{"formula": "Mg2CdZnSe4", "sg": "P-42m, No. 111", "case": "fixed Mg2CdZnS4 cell", "xc": "PBEsol+U", "theoretical minimum vertical band gap [eV]": 2.129}
{"formula": "V3Zn6Al2Ga", "sg": "C2/m, No. 12", "case": "at 4 gigapascals", "xc": "DFT-PBEsol", "remark": "without LO-TO splitting", "highest Γ-point phonon frequency [1/cm]": 371}
{"formula": "GaVO4", "sg": "I-4, No. 82", "case": "at 2 gigapascals", "xc": "DFT-HSE06", "theoretical minimum vertical band gap [eV]": 5.184}
{"formula": "WMoSe2S2", "sg": "P1, No. 1", "xc": "HSE06+D3(BJ)", "formation energy from the elements [eV/atom]": -0.88}
{"formula": "W2GaC", "sg": "R3m, No. 160", "case": "fixed V2GaC cell", "xc": "DFT-HSE06", "theoretical band gap [eV]": 0.00}
{"formula": "CaY2InO", "sg": "P4/mmm", "xc": "rSCAN", "formation energy from the elements [eV/atom]": -1.62}
{"formula": "SrMgZnAl2", "sg": "I-4m2, No. 119", "xc": "DFT-HSE06", "remark": "doubtful: it includes the strain energy of another functional's geometry", "formation energy from the elements [eV/atom]": -0.16}
{"formula": "InAl4N3As2", "sg": "R3m, No. 160", "xc": "HSE12", "DOS near EF (about ±0.2 eV) [states/eV per atom]": 0.049}
{"formula": "GaIn3As3Sb", "sg": "Cm, No. 8", "xc": "DFT-HSE06", "me* [mₑ]": 0.02}
{"formula": "ZrSc", "sg": "Pmma, No. 51", "case": "(1+1) SL", "xc": "BLYP", "atomic volume [Å³/atom]": 24.3}
{"formula": "KAsF6", "sg": "R-3, No. 148", "xc": "DFT-PBEsol", "atomic volume [Å³/atom]": 17.1, "measured": "KAsF6 (R-3m): volume 14.11 Å³/atom (diffraction)"}
{"formula": "CaY2InN", "sg": "P4/mmm, No. 123", "xc": "SevenNet-0 (machine-learned potential)", "c44 [GPa]": 31.31, "Voigt-Reuss-Hill Poisson ratio ν_VRH": 0.279, "polycrystalline longitudinal elastic wave velocity vl [km s⁻¹]": 4.712, "polycrystalline shear wave velocity [km s⁻¹]": 2.611, "θD from the mean sound velocity [K]": 304.6}
{"formula": "Cd2Pb2STe3", "sg": "P3m1, No. 156", "xc": "r2SCAN+SOC", "theoretical band gap [eV]": 1.14}
{"formula": "Zn3AsClI2", "sg": "Pm, No. 6", "xc": "DFT-PBEsol", "harmonic average of the effective mass of holes over crystal directions [mₑ]": 0.277, "VRH shear modulus G [GPa]": 12.63, "VRH Young's modulus [GPa]": 33.19, "Voigt-Reuss-Hill Poisson ratio ν_VRH": 0.314, "polycrystalline longitudinal elastic wave velocity vl [km s⁻¹]": 3.137, "polycrystalline shear wave velocity [km s⁻¹]": 1.634}
{"formula": "NbSbS", "sg": "Immm, No. 71", "xc": "DFT-PBEsol", "remark": "without LO-TO splitting", "highest Γ-point phonon frequency [1/cm]": 308}
{"formula": "Ta3TiV2N6", "sg": "P-6, No. 174", "xc": "PET-OMAD-S (machine-learned potential)", "bulk modulus B [GPa]": 275}